Simulation summary

With HSE, we obtain for Ga1 Mn2 Si1 [#65] a calculated band gap of 0.00 eV.
With N12-SX, we obtain for In2 Nb1 O8 Ta1 [#3] (-0.75% (010) biaxial strain) a calculated band gap of 5.18 eV.
With MGGAC, we obtain for ZrAl3-type Pd3In (ε_[001] = +2%, uniaxial) a calculated band gap of 0.00 eV.
With HSE, we obtain for Sc2HfTe4 [Cmmm] a calculated band gap of 0.00 eV.
Calculations on Na2MgSnSe4 [I-4] with r2SCAN+D3(BJ)-ATM yield a calculated band gap of 2.27 eV.
Calculations on Pb5 S5 Sn1 Te1 [#156] (-1% (11-20) biaxial strain) with LAK yield a calculated band gap of 0.30 eV.
Calculations on Bi1 Nb1 O6 Pb2 [#12] with DD-RSH-CAM yield a calculated band gap of 3.11 eV.
Calculations on Co3 V2 [#139] with PBEsol+DMFT yield a calculated band gap of 0.00 eV.
With rev-vdW-DF2, we obtain for Cu1 Ni1 Sb2 [#164] (+2% biaxial strain in (11-20), no Poisson relaxation) a calculated band gap of 0.00 eV.
Calculations on Se1 Zn1 [#160] with HSE yield a calculated band gap of 2.46 eV. When Se1 Zn1 (F-43m) is measured, the band gap is 2.7 eV (bulk).
With HISS+SOC, we obtain for Hf1 O6 Pb2 Ti1 [#44] (under an applied pressure of 4 GPa) a calculated band gap of 3.45 eV.
Calculations on KY2NbO6 [C2/m] with GGA-PBEsol yield a calculated band gap of 3.76 eV.
With HSE, we obtain for As4 Ba3 Cd2 Hg2 [#164] a calculated band gap of 0.00 eV.
Calculations on Ag2Ga2SeSTe2 [C2] (+0.5% biaxial strain in the (001) plane) with HSE yield a calculated band gap of 1.40 eV.
Calculations on Ba1 O3 Ti1 [#148] with HSE yield a calculated band gap of 5.27 eV. Experiment gives Ba1 O3 Ti1 (P4mm) a band gap of 3.1 eV (powder, diffuse reflectance).
With HSE, we obtain for Al2 In1 N3 [#119] (ε_[110] = +3%, uniaxial) a calculated band gap of 2.84 eV.
Calculations on Ga1 N4 Sc2 Y1 [#47] with HSEsol yield a calculated band gap of 1.51 eV.
Calculations on B4 P3 Sb1 [#38] (ε_[100] = +1.5%, uniaxial) with GGA-PBEsol yield a calculated band gap of 0.45 eV.
Calculations on Cu4 In1 Sc1 [#216] with HSE03 yield a calculated band gap of 0.00 eV.
With r2SCAN0, we obtain for Br5 Cl1 Cs2 Li4 [#121] (under an applied pressure of 1 GPa) a calculated band gap of 7.13 eV.
With BEEF-vdW, we obtain for Al1 C2 W2 Zr1 [#194] a calculated band gap of 0.00 eV.
With optPBE-vdW, we obtain for Cl4 In1 Mo1 O1 [#5] a calculated band gap of 0.20 eV.
With PBE0, we obtain for marcasite-type RuAs2 [Pnnm] (remark: doubtful: the k-points may have missed a band edge, or a crossing of bands) a calculated band gap of 1.76 eV. As measured, it has a band gap of 0.69 eV (powder, temperature-dependent resistivity).
With DD-RSH-CAM, we obtain for Ba1 O1 [#194] a calculated band gap of 4.95 eV. Measurements on Ba1 O1 (rocksalt, Fm-3m) find a band gap of 4.0 eV.